crystal	symmetry	case	method	remark	result	expt.
InAlTe3	R3m, rhombohedral	-	r2SCAN+rVV10	-	unit-cell edge length a 4.129 Å; lattice parameter c 29.54 Å	-
Nd2Sn2O7	Fd-3m	S substituting for O (next to 4 Nd), 1 in 28	OFR2	-	total spin moment ms of the cell 24 Bohr magnetons; largest atomic spin magnetic moment 2.282 Bohr magnetons	-
alpha-PbO2-type SnO2	Pbcn, orthorhombic	(110) surface, 11.0-Å-thick slab	r²SCAN	-	E_vac − E_VBM 7.47 eV	SnO2 (rutile, P42/mnm): ionisation energy 8.5 eV
AgCu3In	P-1, triclinic	neutral Cu vacancy (V(Cu)) (site 1 of 4), 30-atom host supercell	r²SCAN	-	mean outward displacement of first-shell atoms from the defect site -0.035 Å; maximum host-atom displacement Δr_max 0.139 Å	-
ordered Sn0.8Ge0.2Se2	C2/m, monoclinic	-	DFT-LDA	-	DOS within ~0.4 eV of EF 0.201 states/eV per atom	-
Tl2GeF6	Fm-3m, cubic	-	GGA-PBEsol	-	mh* (harmonic average over directions) 1.223 mₑ; shear modulus (VRH average) 6.59 GPa; Young's modulus (Voigt–Reuss–Hill average) 18.04 GPa; elastic constant C11 31.54 GPa; elastic constant C12 18.45 GPa	-
Sr2Ca6IrPd	Fm-3m, cubic	neutral native Pd interstitial (Pd(i)), 30-atom host supercell	OFR2	-	DOS within ~0.4 eV of EF 0.688 states/eV per atom	-
rock-salt LaAs	Fm-3m, cubic	-	GGA-PBEsol	-	volume per atom 28.5 Å^3/atom	volume 28.72 Å³/atom (diffraction)
SnLa2PbO6	R3, rhombohedral	-	WC	doubtful: it includes the strain energy of another functional's geometry	formation enthalpy -2.45 eV/atom	-
LaCo3Rh2	Cmmm, orthorhombic	-	r²SCAN	-	magnetic moment 1.08 Bohr magnetons per atom	-
Sc2CoSi2	P4/mbm, tetragonal	neutral Si vacancy (V(Si)), 30-atom supercell, referenced to the pure elements	GGA-PBEsol	-	formation energy 3.47 eV	-
tetragonal scheelite BiVO4	-	vanadium-site Nb (Nb(V)), site fraction 1/4	sX-LDA	-	computed widest DOS gap near the Fermi level EF 3.240 eV; computed energy gap between occupied and unoccupied states 3.240 eV	-
LaTaO4	I41/a, tetragonal	-	PET-OMAD-S (machine-learned potential)	-	volume per atom 14.2 Å^3/atom	LaTaO4 (Cmc21): volume 13.72 Å³/atom (diffraction)
PdZn3	I4/mmm	(100) surface, 5.5 Å film	GGA-PBEsol	-	computed band-gap energy 0.00 eV	-
Ni3Al2	Fdd2, orthorhombic	(100) surface, 6.3-Å-thick slab	MACE-MPA-0 (machine-learned potential)	doubtful: the cells may differ in a second way, such as a distortion that only some of them made, so their differences needn't come from the stated change	surface energy σ 1.89 J/m^2	-
AuCu3Al2	I41/amd, tetragonal	(001) surface, 11.5-Å-thick slab	HSE	doubtful: it includes the strain energy of another functional's geometry	surface energy σ 1.66 J/m^2	-